DFT results

formula; space group; case; theory; result; experimental value
hexagonal CsNbMo2S6; P-62m; -; r2SCAN+rVV10; incompressibility 47 GPa; -
cubic RbKNaSb; F-43m; -; r2SCAN+rVV10; total magnetic moment per atom 0.0 μB per atom; -
tetragonal Bi2TiO5; I4mm; -; r2SCAN+rVV10; V/N 17 A^3/atom; -
hexagonal yttrium oxysulfide; P-3m1; -; a fit to the RPA's screening (on r2SCAN's bands); range-separation parameter of the model dielectric function 1.39 Å⁻¹; -
elpasolite K2NaCrF6; -; -; r2SCAN meta-GGA; "theoretical density 3.18 g/cm^3; E_compound − E_competing phases -43 meV per atom; E_coh 4.32 eV per atom"; -
TmInF6; P-6; -; r2SCAN meta-GGA; formation enthalpy -3.6 eV per atom; -
monoclinic Ta3TeSe5; Cm; -; optB86b-vdW; "theoretical density 8.59 g/cm^3; E_compound − E_competing phases 12 meV per atom; density of states at the Fermi energy 0.88 per eV per atom"; -
monoclinic manganese(III) fluoride; P2/c; -; r2SCAN+U+rVV10; formation enthalpy -2.7 eV per atom; MnF3 (C2/c): formation enthalpy = -1071.1 kJ/mol (298 K)
tetragonal lithium strontium orthosilicate; I-42m; -; r2SCAN meta-GGA; calculated Eg^dir 6.37 eV; -
orthorhombic Rb2As3; Fmmm; -; HSEsol; total magnetic moment per atom 0.0 μB per atom; -
W4Si8N16Se3; P1; -; r2SCAN+rVV10; formation enthalpy -1.0 eV per atom; -
elpasolite Rb2KGaF6; Fm-3m; -; r2SCAN meta-GGA; "theoretical density 3.85 g/cm^3; E_compound − E_competing phases -17 meV per atom; E_coh 4.11 eV per atom"; -
hexagonal PdBeP; P-62m; -; r2SCAN meta-GGA; total magnetic moment per atom 0.0 μB per atom; -
tetragonal Na2PtH4; I4/mmm; -; HSE06 hybrid DFT; total magnetic moment per atom 0.0 μB per atom; -
orthorhombic ScSnS2Cl; Pnma; spin polarisation off; DFT (PBE); V/N 28 A^3/atom; -
TaO2F; P3121; -; r2SCAN meta-GGA; formation enthalpy -3.3 eV per atom; -
NiBO3; R-3; compare: mixture; DFT-LDA; "DFT-LDA atomic volume 7.80 A^3/atom; formation energy in the local density approximation -1.801 eV per atom; largest atomic magnetic moment in the local density approximation 1.01 Bohr magnetons"; -
tetragonal ScBeC2; P4/nmm; -; r2SCAN meta-GGA; formation enthalpy -0.3 eV per atom; -
monoclinic LaGdAsTe; P21/m; -; DFT (PBE); formation enthalpy -1.6 eV per atom; -
monoclinic Na3LiRe4O16; P2/m; -; HSE06 hybrid DFT; calculated band gap 6.0 eV; -
rhombohedral LuMnMo2ReO12; R3; -; r2SCAN+U; formation enthalpy -2.3 eV per atom; -
tetragonal beryllium oxide; P42/mnm; -; r2SCAN0; calculated band gap 10.6 eV; BeO (P63mc): band gap = 10.6 eV
MgVHO2; P4/mmm; -; r2SCAN linear response, mean field; molecular-field Néel point from a linear-response calculation 868 K; -
monoclinic lanthanum metaborate; P21; -; HSE06 hybrid DFT; V/N 9 A^3/atom; LaB3O6 (C2/c): volume = 10.60 Å³/atom (diffraction)
rhombohedral SrCaPb; R-3m; -; r2SCAN meta-GGA; "theoretical density 4.63 g/cm^3; E_compound − E_competing phases 71 meV per atom; E_coh 2.92 eV per atom"; -
ZrGeSi; I41/amd; -; r2SCAN meta-GGA; "theoretical density 6.07 g/cm^3; E_compound − E_competing phases 9 meV per atom; E_coh 5.39 eV per atom; density of states at the Fermi energy 0.20 per eV per atom"; -
rhombohedral Sb2Te2Se; R-3m; -; HSE06 hybrid DFT; calculated Eg^dir 0.16 eV; Sb2Te2Se (alloy, R-3m): band gap = 0.42 eV (98 K, FTIR)
tetragonal YAg2; I4/mmm; -; r2SCAN meta-GGA; V/N 21 A^3/atom; -
tetragonal Sr3Cu2Fe2O5Se2; I4/mmm; -; r2SCAN meta-GGA; "maximum local magnetic moment 3.59 Bohr magnetons; μ_0M_s 0.00 T; energetic preference for ferromagnetism over the lowest-lying alternative ordering -367 meV per magnetic atom"; ordered moment = 3.6 μB (for Fe, 2 K, neutron powder diffraction)
cubic SrBi3; Pm-3m; -; r2SCAN+rVV10; V/N 32 A^3/atom; -
monoclinic Sr2MgP2; P21/c; gap: HSE06, wavelength: 589, thickness: 500; an independent-particle absorption spectrum (r2SCAN+rVV10, shifted to HSE06's gap); "calculated optical absorption edge minus bandgap 0.09 eV; spread of the absorption onset energy E_onset between polarisations 0.38 eV; abs. coeff. (589 nm) 0.00 per μm; photovoltaic efficiency limit for an absorber thickness of 500 nm 11.8 %; n(589 nm) 2.98; birefringence (λ = 589 nm) 0.139"; -
tetragonal LiTlCa2O4; I4/mmm; -; r2SCAN meta-GGA; V/N 13 A^3/atom; -